Calculated properties

Q: What does vdW-DF-cx give for the tungsten iridium oxide WIrO4 [Pmmm]?
A: The calculated E_gap is 0.00 eV.

Q: What does DFT-LDA give for SSeZr [C2/m] (+1.5% uniaxial strain along [010])?
A: The calculated E_gap is 0.30 eV.
Experimentally, unstrained SSeZr (alloy, P-3m1) has a band gap of 1.32 eV (optical absorption).

Task: estimate the DFT (PBEsol) result for Si2GeN4 [P21/m].
Answer: calculated E_gap 3.62 eV

Q: What does HSE06@PBE give for CdLi2S4Si [I-4] (-3% uniaxial strain along [001])?
A: The calculated E_gap is 4.17 eV.
As measured, unstrained CdLi2S4Si (Pmn21) has a band gap of 3.76 eV.

Task: estimate the GFN1-xTB (tight binding) result for C2Ge2PbSi3 [Cmm2].
Answer: calculated E_gap 0.00 eV

Task: estimate the WC result for the tungsten carbide W6C5 [C2/m].
Answer: calculated E_gap 0.00 eV

Task: estimate the r2SCAN meta-GGA result for AuSeTeTl [P3m1] (at 2 GPa).
Answer: calculated E_gap 0.00 eV

Q: What does DFT (PBEsol) give for Al2AsInP2 [Imm2] (on the lattice of GaAl2P2As)?
A: The calculated E_gap is 1.14 eV.